Calculations on a neutral S-on-P antisite in a sheet of CaPS3 (40-atom cell) with r2SCAN yield an out-of-plane distance between the outermost atoms of 3.349 Å, an average outward displacement of the defect's nearest neighbors of 0.088 Å and a max. displacement of host atoms of 0.170 Å.
Calculations on intermetallic Ta4Mo (space group I4/m) with BLYP (remark: doubtful: it includes the strain energy of another functional's geometry) yield an E_form of -0.06 eV/atom.
With PBEsol, we obtain for palladium platinum telluride (Pd5Pt3Te12) (space group Pm) a mean density of states in a window of roughly ±0.4 eV centred on EF of 0.406 states/eV per atom and a mixing energy relative to Pt2Te3 and Pd2Te3 in the R-3m structure of 9.241 meV atom⁻¹.
With LDA, we obtain for the (001) surface plane of gallium aluminum phosphide (GaAlP2) (space group P2_1/m) (d_slab = 12.9 Å) an EA of 4.14 eV.
With PBEsol, we obtain for the (010) surface plane of niobium titanium carbide (Nb5TiC6) (space group C2/m) (d_slab = 14.1 Å) a calculated electronic band gap of 0.00 eV.
With SOGGA, we obtain for intermetallic TiNbVIr (space group F-43m) (remark: doubtful: it includes the strain energy of another functional's geometry) an E_form of -0.46 eV/atom.
Calculations on intermetallic CrAl2(001) (space group I4_1/amd) (d_slab = 17.3 Å) with HISS yield a work function of 4.52 eV.
With SCAN+rVV10, we obtain for Se substituting for Br in a sheet of LaBrI2 (1 in 8) an EA of 5.58 eV.
Calculations on intermetallic Y3PdAl5(10-10) (space group P-62m) (d_slab = 12.1 Å) with r2SCAN yield a work function of 3.35 eV.
Calculations on Mo4P3As5 (space group Cm) with r2SCAN yield a length of lattice vector a of 8.868 Å, a unit cell dimension b of 3.264 Å and a lattice constant c of 13.39 Å.
With WC, we obtain for L10 FeNi(110) (d_slab = 3.5 Å) a work function of 4.33 eV.
With PBEsol, we obtain for intermetallic Ta3Ir (space group Pm-3n) a mean density of states in a window of roughly ±0.4 eV centred on EF of 0.562 states/eV per atom.
Calculations on a neutral vanadium monovacancy in magnesium vanadium chloride (MgV2Cl6) (space group C2/m) (supercell size: 27 atoms) with HSE06+D3(BJ) (remark: not the ground state) yield a calculated largest energy gap near the Fermi level of 2.496 eV, a calculated highest occupied to lowest unoccupied eigenvalue gap of 0.441 eV, a net magnetic moment of the simulation cell (spin only) of 13 μ_B and a largest local spin magnetic moment μ_spin of 2.609 μ_B.
Calculations on a Ga-on-Zn substitution in barium lanthanum zinc silicide (BaLaZn2Si2) (space group P-3m1) (1/8 substitution) with r2SCAN+SOC yield a substitutional energy of -0.35 eV.
With HSE12s, we obtain for intermetallic Hf2Zr7(10-10) (space group P-62m) (d_slab = 22.4 Å) a mean density of states in a window of roughly ±0.2 eV centred on EF of 1.016 states/eV per atom.
With HSE06, we obtain for a (10-10)-oriented slab of intermetallic Ba5Ca (~13 Å slab cut parallel to {11-20} of the hexagonal parent structure, with La occupying the outermost Ba sites) (remark: doubtful: this k-mesh is coarse for a metal) a work function of 2.75 eV.
Calculations on a Se-on-S substitution in magnesium mercury zinc sulfide (MgHgZn2S4) (space group I-42m) (1/16 substitution) with vdW-DF3-opt2 yield a substitutional energy of 0.46 eV.
With PBEsol+DMFT, we obtain for a neutral Ti monovacancy (next to 8 Rh and 6 Ti) in intermetallic Ti3MnRh4 (space group P4/mmm) (supercell size: 32 atoms) (remark: not the ground state) a max. long-lived d moment (PM state) of 3.840 μ_B and an instantaneous d-shell moment (maximum over sites) of 3.955 μ_B.
With r2SCAN, we obtain for Li2BaSrSb2 (space group P-3m1) a calculated Eg^dir of 1.364 eV.
With HISS, we obtain for the (11-20) surface of BaPtTeO6 (space group P312) (10.5 Å film) (remark: doubtful: the cells may differ in a second way, such as a distortion that only some of them made, so their differences needn't come from the stated change) a calculated Eg^dir of 3.321 eV.
With HSE06, we obtain for a Re-on-Ag substitution in chalcopyrite silver selenogallate (12.5% Re substitution) (remark: doubtful) a calculated largest energy gap near the Fermi level of 0.530 eV. Experiment gives undoped AgGaSe2 (I-42d) a band gap of 1.7 eV (optical absorption edge).
With rev-vdW-DF2, we obtain for the (110) surface plane of PbO2 (plumbic oxide) (space group I4/m) (d_slab = 15.9 Å) a calculated Eg^dir of 0.615 eV.
With rVV10, we obtain for Bi2STeI2 (space group Pm) an atomic volume of 37.1 A^3/atom.
Calculations on the (010) surface of Na2CrF4 (space group P21/c) (9.4 Å film) with PBEsol yield a total magnetic moment per atom of 0.57 μB/atom.
With r2SCAN, we obtain for the (010) surface of SrCuCo2F8 (space group Cmmm) (3.6 Å film) an average nearest-neighbour interatomic distance of 2.017 Å, an extent of the slab's atomic coordinates along the surface normal of 2.499 Å and a shortest interatomic distance d_min of 1.935 Å.
Calculations on Pt8Ag (space group I4/mmm) with HLE17 yield a mean density of states in a window of roughly ±0.2 eV centred on EF of 1.284 states/eV per atom.
Calculations on a neutral Ni-on-Ru antisite defect in lanthanum nickel ruthenium germanide (LaNiRuGe2) (space group I-4m2) (25-atom cell, chemical potentials of the pure elements) with PBEsol yield an energy of formation of -0.20 eV.
Calculations on a neutral B monovacancy (site 2 of 2) in scandium vanadium boride (ScV3B8) (space group P6/mmm) (48-atom cell, chemical potentials of the pure elements) with vdW-DF3-opt1 (remark: doubtful: it includes the strain energy of another functional's geometry) yield an energy of formation of 1.21 eV.
With r2SCAN, we obtain for the (111) surface of TmIn3 (space group Pm-3m) (5.3 Å film) (remark: doubtful: the cell isn't fully relaxed) a work function of 3.43 eV.
With HISS, we obtain for EuI2 (space group Pnma) a largest local spin magnetic moment μ_spin of 6.984 μ_B.
With LDA, we obtain for neutral F at an interstitial site in In3Ga4P5As2 (space group Cm) (42-atom cell, chemical potentials of the pure elements) (remark: doubtful: it includes the strain energy of another functional's geometry) an energy of formation of -1.84 eV.
With r2SCAN, we obtain for a (100)-oriented slab of intermetallic RuIn3 (≈10 Å thick, In → Tl substitution at the outermost In sites) a total magnetic moment per atom of 0.16 μB/atom.